Calculated properties

* HgZn₂S₃ (space group Pmm2), neutral vacancy on the Zn sublattice (V_Zn) (site 2 of 3), supercell of 48 atoms: hybrid DFT (HSE06) calculated widest DOS gap near the Fermi level EF 1.912 eV, calculated electronic gap between occupied and empty levels 0.000 eV
* zinc blende boron phosphide: DFT-LDA calculated widest DOS gap near the Fermi level EF 1.145 eV, calculated electronic gap between occupied and empty levels 1.145 eV [expt.: band gap = 2.1 eV]
* TlZnCl₃ (space group Cc): HSEsol calculated widest DOS gap near the Fermi level EF 5.233 eV, calculated electronic gap between occupied and empty levels 5.233 eV
* Ga2Al2P3Sb (space group Pm), B substituting for Ga (next to 3 P and 1 Sb), 1 in 8: evGW0@r²SCAN calculated widest DOS gap near the Fermi level EF 0.986 eV, calculated electronic gap between occupied and empty levels 0.986 eV
* BaCrP₂O₇ (space group P1̄), neutral interstitial Ba (Baᵢ), supercell of 44 atoms: AM05 (remark: doubtful) calculated widest DOS gap near the Fermi level EF 0.807 eV
* indium monosulfide (space group Pnnm): TASK calculated widest DOS gap near the Fermi level EF 2.342 eV, calculated electronic gap between occupied and empty levels 2.342 eV [expt.: band gap = 2.11 eV (orthorhombic, single crystal, 10 K, optical absorption)]
* Pd3Zn2O8 (space group C2/m), neutral Zn-on-Pd antisite (site 1 of 2), 26-atom cell: hybrid DFT (HSE06) calculated widest DOS gap near the Fermi level EF 1.257 eV, calculated electronic gap between occupied and empty levels 0.319 eV, cell spin magnetic moment 2 μB, largest single-site spin moment (m_max) 0.593 μB
* palladium sulfate (space group C2/c), P replacing O (P_O) (site 2 of 2), 1-in-32 replacement: DD-RSH-CAM calculated widest DOS gap near the Fermi level EF 3.797 eV, calculated electronic gap between occupied and empty levels 3.797 eV, cell spin magnetic moment 1 μB, largest single-site spin moment (m_max) 0.394 μB
* LiMnPO₅ (space group P1̄), neutral vacancy on the O sublattice (V_O) (site 4 of 5), supercell of 32 atoms: hybrid DFT (HSE06) calculated widest DOS gap near the Fermi level EF 2.743 eV, calculated electronic gap between occupied and empty levels 2.743 eV, cell spin magnetic moment 0.000 μB, largest single-site spin moment (m_max) 3.323 μB
* Sn2TiO4 (space group P42/mbc): hybrid DFT (HSE06) calculated widest DOS gap near the Fermi level EF 1.929 eV, calculated electronic gap between occupied and empty levels 1.929 eV [expt.: band gap = 1.5 eV (powder, surface photovoltage spectroscopy)]
* gamma-indium monoselenide (space group R3m), Pb replacing Se (Pb_Se) (site 2 of 2), 1-in-14 replacement: HSE06+D3(BJ) calculated widest DOS gap near the Fermi level EF 0.447 eV, calculated electronic gap between occupied and empty levels 0.447 eV [expt.: undoped InSe (γ, R3m): band gap = 1.25 eV (single crystal, 298 K, PL peak energy, exfoliated multilayer flake about 20 nm thick, photoluminescence)]
* Rb₃RhH₆ (space group Fm3̄m): DD-PBE0 calculated widest DOS gap near the Fermi level EF 5.889 eV, calculated electronic gap between occupied and empty levels 5.889 eV
* alpha-vanadium pentoxide, Mg replacing vanadium (Mg_V), x_Mg = 25%: hybrid DFT (HSE06) (remark: doubtful: the cells may differ in a second way, such as a distortion that only some of them made, so their differences needn't come from the stated change) calculated widest DOS gap near the Fermi level EF 2.091 eV, calculated electronic gap between occupied and empty levels 2.091 eV, cell spin magnetic moment 1 μB, largest single-site spin moment (m_max) 0.356 μB [expt.: undoped V2O5 (Pmmn): band gap = 2.35 eV]
* Na₂SrO₂ (space group P3̄m1), Y replacing Sr (Y_Sr), 1-in-6 replacement: hybrid DFT (HSE06) calculated widest DOS gap near the Fermi level EF 3.448 eV, calculated electronic gap between occupied and empty levels 0.000 eV
* Ba₃As₂O₈ (space group R3̄m): MS-B86bl calculated widest DOS gap near the Fermi level EF 4.476 eV, calculated electronic gap between occupied and empty levels 4.476 eV
* M-type lutetium tantalate, Au replacing Ta (Au_Ta), 1-in-4 replacement: N12 (remark: doubtful) calculated widest DOS gap near the Fermi level EF 1.712 eV
* scheelite hafnium germanate, Ba replacing Hf (Ba_Hf), 1-in-4 replacement: RS-DDH calculated widest DOS gap near the Fermi level EF 4.264 eV, calculated electronic gap between occupied and empty levels 0.798 eV, cell spin magnetic moment 2 μB, largest single-site spin moment (m_max) 0.348 μB
* SrCa₂As₂ (space group P3̄m1), Bi replacing Ca (Bi_Ca), 1-in-12 replacement: hybrid DFT (HSE06) (remark: doubtful) calculated widest DOS gap near the Fermi level EF 0.654 eV, cell spin magnetic moment 0.500 μB, largest single-site spin moment (m_max) 0.096 μB
* pyrite-type SnO2 (space group Pa-3), Si substituting for O, 3.12% Si: SCAN+rVV10 calculated widest DOS gap near the Fermi level EF 1.226 eV, calculated electronic gap between occupied and empty levels 0.383 eV [expt.: undoped SnO2 (P42/mnm): band gap = 3.6 eV (300 K, optical)]
* wurtz-stannite MgCu₂SiSe₄, Sb replacing Si (Sb_Si), 1-in-4 replacement: DFT (PBEsol) calculated widest DOS gap near the Fermi level EF 0.675 eV, calculated electronic gap between occupied and empty levels 0.000 eV
* silver thioarsenate (space group Pmn2₁), Na replacing Ag (Na_Ag) (site 2 of 2), 1-in-12 replacement: hybrid DFT (HSE06) calculated widest DOS gap near the Fermi level EF 1.707 eV, calculated electronic gap between occupied and empty levels 1.707 eV
* Ag₂GaBO₄ (space group I4̄): hybrid DFT (HSE06) calculated widest DOS gap near the Fermi level EF 2.070 eV, calculated electronic gap between occupied and empty levels 2.070 eV
* Cu₂CdSnSSe₃ (space group Cm), I replacing Se (I_Se) (site 2 of 2), 1-in-12 replacement: hybrid DFT (HSE06) (remark: doubtful) calculated widest DOS gap near the Fermi level EF 0.463 eV
* Mg₂CdZn₂O₅ (space group R3̄m), neutral Cd on the Mg site (Cd_Mg), supercell of 40 atoms: HSEsol calculated widest DOS gap near the Fermi level EF 2.593 eV, calculated electronic gap between occupied and empty levels 2.593 eV
* calcium orthovanadate (space group C2/m), Hf replacing vanadium (Hf_V), 1-in-8 replacement: DFT (PBEsol) calculated widest DOS gap near the Fermi level EF 3.220 eV, calculated electronic gap between occupied and empty levels 0.039 eV [expt.: undoped Ca3V2O8 (R3c): band gap = 3.55 eV (powder, UV-vis diffuse reflectance)]
* K₂AlH₅ (space group P4/mmm), neutral vacancy on the H sublattice (V_H) (2-fold site), supercell of 32 atoms: r²SCAN+D3(BJ) calculated widest DOS gap near the Fermi level EF 0.900 eV, calculated electronic gap between occupied and empty levels 0.493 eV
* Mg₃Zn₃S₅Se (space group Cm), neutral vacancy on the Zn sublattice (V_Zn) (site 1 of 2), supercell of 36 atoms: hybrid DFT (HSE06) calculated widest DOS gap near the Fermi level EF 2.306 eV, calculated electronic gap between occupied and empty levels 2.306 eV
* GeSe2 (space group I-42d), Bi substituting for Ge, 1 in 16: hybrid DFT (HSE06) calculated widest DOS gap near the Fermi level EF 1.211 eV, calculated electronic gap between occupied and empty levels 0.645 eV, cell spin magnetic moment 1 μB, largest single-site spin moment (m_max) 0.147 μB [expt.: undoped GeSe2 (amorphous): optical gap = 2.24 eV (298 K, approximate)]
* Ga8PAs7 (space group Fmm2), Ge substituting for As (site 1 of 3), 1 in 21: DFT (PBEsol) calculated widest DOS gap near the Fermi level EF 0.525 eV, calculated electronic gap between occupied and empty levels 0.000 eV
* FrICl2 (space group R-3m), Se substituting for I, 1 in 8: PBEsol+SOC calculated widest DOS gap near the Fermi level EF 1.470 eV, calculated electronic gap between occupied and empty levels 0.081 eV
* Na₂PdO₃ (space group C2/m), Ca replacing Na (Ca_Na) (site 2 of 3), 1-in-12 replacement: SOGGA calculated widest DOS gap near the Fermi level EF 0.973 eV, calculated electronic gap between occupied and empty levels 0.000 eV
* LiSr₂AgO₄ (space group P4/mmm), neutral vacancy on the Li sublattice (V_Li), supercell of 32 atoms: hybrid DFT (HSE06) calculated widest DOS gap near the Fermi level EF 1.939 eV, calculated electronic gap between occupied and empty levels 0.114 eV, cell spin magnetic moment 1 μB, largest single-site spin moment (m_max) 0.150 μB